DFT results

## Ca2Mg4PdPt3 in Amm2
DFT (r2SCAN) results
volume: 20.5 Å3/atom

## HfAlC₂ in #123
AM05 results
volume: 11.2 Å3/atom

## TiNbMoCu in F-43m, -1% biaxial strain in the (001) plane
AM05 results
volume: 15.1 Å3/atom

## Y2Cu3In in Cm
MACE-MPA-0 (machine-learned potential) results
volume: 20.1 Å3/atom

## Mg5Se2Te3 in R3m
DFT (r2SCAN) results
volume: 30.7 Å3/atom

## Li₁₀N₃Br in #187, under biaxial strain of +1% in the (0001) plane
hybrid DFT (HSE06) results
volume: 13.0 Å3/atom

## Na₃SeF in #221
GAM results
volume: 19.5 Å3/atom

## Sn₂C in #119
hybrid DFT (HSE06) results
volume: 21.7 Å3/atom

## ordered PbSe₀.₂₅Te₀.₇₅ in #123, under biaxial strain of -3% in the (110) plane
hybrid DFT (HSE06) results
volume: 31.5 Å3/atom

## TaWGeSi₃ in #99, under biaxial strain of -0.8% in the (100) plane
hybrid DFT (HSE06) results
volume: 14.2 Å3/atom

## FrLiHgS₂ in #119
DFT (r2SCAN) results
volume: 26.7 Å3/atom

## D022 VAl₃ in #139, uniaxial strain ε = -1.6% along [100]
DFT (LDA) results
volume: 14.0 Å3/atom

## LaThN₂I in #11, 2 GPa
DFT (r2SCAN) results
volume: 25.1 Å3/atom

## CsCl-type RhIn in #221
OFR2 results
volume: 16.3 Å3/atom
measured: volume 16.32 Å³/atom (diffraction)

## cubic V₃Si, uniaxial strain ε = +1.6% along [111]
DFT-PBEsol results
volume: 12.6 Å3/atom
measured: unstrained V3Si (Pm-3n): volume 13.24 Å³/atom (diffraction)

## Li₃SbSe₄ in #121
DFT-PBEsol results
volume: 24.7 Å3/atom

## BaRh₂Sb₂ in #139
DFT (LDA) results
volume: 23.6 Å3/atom

## Rb₂TiBr₄I₂ in #12
AM05 results
volume: 37.9 Å3/atom

## Sn₂TiSe₄Te₂ in #12
HSE06+D3(BJ) results
volume: 24.9 Å3/atom

## TaVMo₂ in #12
BEEF-vdW results
volume: 15.9 Å3/atom

## CdScAu₂Si₂ in #187
DFT-PBEsol results
volume: 17.6 Å3/atom

## AgCdVSO₃ in #1
hybrid DFT (HSE06) results
volume: 19.1 Å3/atom

## Nb₃Ru₄Al in #139
optB88-vdW results
volume: 15.4 Å3/atom

## WP2 in C2/m, +3% biaxial strain in the (100) plane
hybrid DFT (HSE06) results
volume: 15.1 Å3/atom
measured: unstrained WP2 (C2/m): volume 14.60 Å³/atom (diffraction)

## zincblende ZnSe in #216
DFT-PBEsol results
volume: 22.3 Å3/atom
measured: volume 22.76 Å³/atom (diffraction)

## YZr₂Al in #123
optPBE-vdW results
volume: 22.8 Å3/atom

## ordered Hf₀.₇₅Zr₁.₂₅Al in #8
r2SCAN+D3(BJ) results
volume: 20.5 Å3/atom

## AuInTe2 in I-42d
PET-OMat-S (machine-learned potential) results
volume: 34.5 Å3/atom

## RbAgSeTe₂ in #15
PET-OMat-S (machine-learned potential) results
volume: 35.0 Å3/atom

## Ti2VC2Si in P63mc
N12 results
volume: 10.9 Å3/atom

## NaTlTe₂ in #115
DFT-PBEsol results
volume: 39.1 Å3/atom

## Cu₄Sn in #87, under biaxial strain of -0.8% in the (001) plane
DFT-PBEsol results
volume: 13.2 Å3/atom